Calculations on a film, in (001) orientation, of WMoIrAg (roughly 10 angstroms thick, using the ordered phase's crystallographic axes, outermost molybdenum atoms replaced by tantalum) with HSE06 yield a calculated band-gap energy of 0.00 eV.
Calculations on the Hf2Au2In (100) surface [P42/mnm] (film thickness 11.2 Å) with HSE06 yield a calculated band-gap energy of 0.00 eV.
With rVV10, we obtain for a nanosheet of Cu2SnBr6 [R-3] (1-layer-thick film) (remark: doubtful: the gap is so narrow that the bands may be crossed or inverted) a calculated band-gap energy of 0.08 eV.
Calculations on IrRh2CoAl4 [R-3m] with HSE06 yield a calculated band-gap energy of 0.00 eV.
Calculations on the FePt4Ni3 (100) surface [I4/mmm] (film thickness 9.5 Å) with HSE06 yield a calculated band-gap energy of 0.00 eV.
Calculations on Fe2Ga2S5 [P63/mmc] with r2SCAN+SOC (remark: not the ground state) yield a calculated band-gap energy of 0.00 eV.
With HISS, we obtain for the VWSn (110) surface [I4/mmm] (film thickness 4.5 Å) a calculated band-gap energy of 0.00 eV.
Calculations on the (100) surface of Pd2Au3Sn2 [C2/m] (9.2 Å film) with HSE06 yield a calculated band-gap energy of 0.00 eV.
Calculations on the (110) surface of MoNiAu2 [P4mm] (7.8 Å film) with HSE06 yield a calculated band-gap energy of 0.00 eV.
Calculations on the Mn2TiS4 (110) surface [C2/m] (film thickness 9.4 Å) with HSE03 yield a calculated band-gap energy of 0.00 eV.
With HSE06, we obtain for TiW5Al2 [P-4m2] a calculated band-gap energy of 0.00 eV.
Calculations on the Sc4HfAl2 (11-20) surface [R-3m] (film thickness 9.6 Å) with HISS yield a calculated band-gap energy of 0.00 eV.
Calculations on the (001) surface of monoclinic Y2O3 [C2/m] (22.5 Å film) with HSE06 yield a calculated band-gap energy of 1.88 eV. When bulk Y2O3 (cubic, Ia-3) is measured, the band gap is 5.6 eV.
Calculations on Fe2ZnAl [P4/mmm] with r²SCAN yield a calculated band-gap energy of 0.00 eV.
With r²SCAN, we obtain for the TaAgS2 (10-10) surface [P63/mmc] (film thickness 8.5 Å) a calculated band-gap energy of 0.00 eV.
With BEEF-vdW, we obtain for Ca2Ru4B2SnSi3 [I4mm] a calculated band-gap energy of 0.00 eV.
Calculations on the (11-20) surface of Ag2AuIn [P3m1] (6.0 Å film) with r²SCAN yield a calculated band-gap energy of 0.00 eV.
Calculations on the (110) surface of HfRhPdSn [F-43m] (6.9 Å film) with HSE03 yield a calculated band-gap energy of 0.00 eV.
With LDA, we obtain for K4Li2AlGaP4 [I222] a calculated band-gap energy of 1.67 eV.
With GW (G0W0@r2SCAN), we obtain for Bi2OS2 [Cmc21] a calculated band-gap energy of 2.01 eV. In the lab, Bi2OS2 (tetragonal layered, CeOBiS2 type, P4/nmm) shows a band gap of 0.99 eV (powder, diffuse reflectance).
With HSE06, we obtain for a film, in (100) orientation, of Sc2Co2Zn (≈10-Å-thick layer, indices in the ordered crystal's lattice basis) a calculated band-gap energy of 0.00 eV.
Calculations on the NaIBr2 (11-20) surface [P63/mmc] (film thickness 11.5 Å) with r2SCAN+D3(BJ) yield a calculated band-gap energy of 1.51 eV.
With r²SCAN, we obtain for the (11-20) surface of WMoCr [P3m1] (4.3 Å film) a calculated band-gap energy of 0.00 eV.
Calculations on PdV2S2Se4 [C2/m] with r2SCAN+rVV10 yield a calculated band-gap energy of 0.00 eV.